Calculated properties

- Os3ThNdSi3 (space group P4/nmm), plane: (0 0 1), along: 1 0 0: r2SCAN theoretical shear strength of the (001) planes in the a direction 4.5 GPa
- Eu2O(O2)2 (space group P-3m1): PBE theoretical energy band gap 0.00 eV
- AlAuLa (space group Imm2): PBEsol density 8.83 g/cc, total density of states (TDOS) at EF 0.63 per eV per atom
- Cd2Cu2Ba2S5 (space group C2/m): r2SCAN average volume per atom 23.1 Å³/atom
- FeNbF6 (space group P-1): r²SCAN+U average volume per atom 14.3 Å³/atom [measured: volume 14.43 Å³/atom (diffraction)]
- NbS2ICl (space group Cm): r²SCAN+rVV10 average volume per atom 25.7 Å³/atom
- AgYSr2Se4 (space group Cmmm): r2SCAN theoretical direct band gap 2.39 eV
- Pb3O4 (space group C2/m): r2SCAN density 9.32 g/cc, E_hull (compound itself excluded from the hull) 42 meV atom⁻¹, cohesive energy per atom 3.96 eV per atom [measured: Pb3O4 (P42/mbc): density 8.925 g/cm³; Pb3O4 (tetragonal, P42/mbc): cohesive energy 3.3927 eV per atom (0 K)]
- LaSrRbI6 (space group P312): r²SCAN+rVV10 E_f -1.73 eV per atom
- Cu3Rb3Br5Cl3 (space group Pmmm), no spin: r²SCAN+rVV10 average volume per atom 27.0 Å³/atom
- URuP (space group Pnma): r2SCAN E_f -0.89 eV per atom
- zinc-blende CdS (space group F-43m): DD-r²SCANH with spin-orbit coupling smallest vertical gap relative to the band gap Eg, both from DD-r2SCANH 0.00 eV
- LaBaAgTe3 (space group Cmcm): HSE06 theoretical energy band gap 1.61 eV
- Fe2KOF5 (space group P4/mmm): r²SCAN+U average volume per atom 13.5 Å³/atom
- NaGe2 (space group I41/amd): r2SCAN E_f 0.02 eV per atom
- Hf2CrCN2 (space group P-3m1): r2SCAN average volume per atom 11.0 Å³/atom
- ZnMgS2 (space group I-42d): r2SCAN density 3.03 g/cc, E_hull (compound itself excluded from the hull) 26 meV atom⁻¹, cohesive energy per atom 3.58 eV per atom
- Ce2In5Bi (space group I4/mmm): r2SCAN E_f -0.56 eV per atom
- TiSi2-type Al2Ru: PBE elastic shear modulus 104 GPa, elastic modulus 258 GPa
- VMnO4 (space group P21/c): r2SCAN density 4.93 g/cc, E_hull (compound itself excluded from the hull) 19 meV atom⁻¹, cohesive energy per atom 5.54 eV per atom, total density of states (TDOS) at EF 0.14 per eV per atom
- Ba3La2Al2O7(O2)2 (space group I4mm): r2SCAN density 6.00 g/cc, E_hull (compound itself excluded from the hull) 135 meV atom⁻¹, cohesive energy per atom 5.80 eV per atom
- MgCuLaTe3 (space group Cmcm): r²SCAN+rVV10 density 6.33 g/cc, E_hull (compound itself excluded from the hull) 48 meV atom⁻¹, cohesive energy per atom 4.06 eV per atom
- ZnRb4Sb2 (space group R-3m): PBE density 3.15 g/cc, E_hull (compound itself excluded from the hull) -53 meV atom⁻¹, cohesive energy per atom 1.80 eV per atom
- CrKCsI5 (space group P42mc): r2SCAN E_f -1.14 eV per atom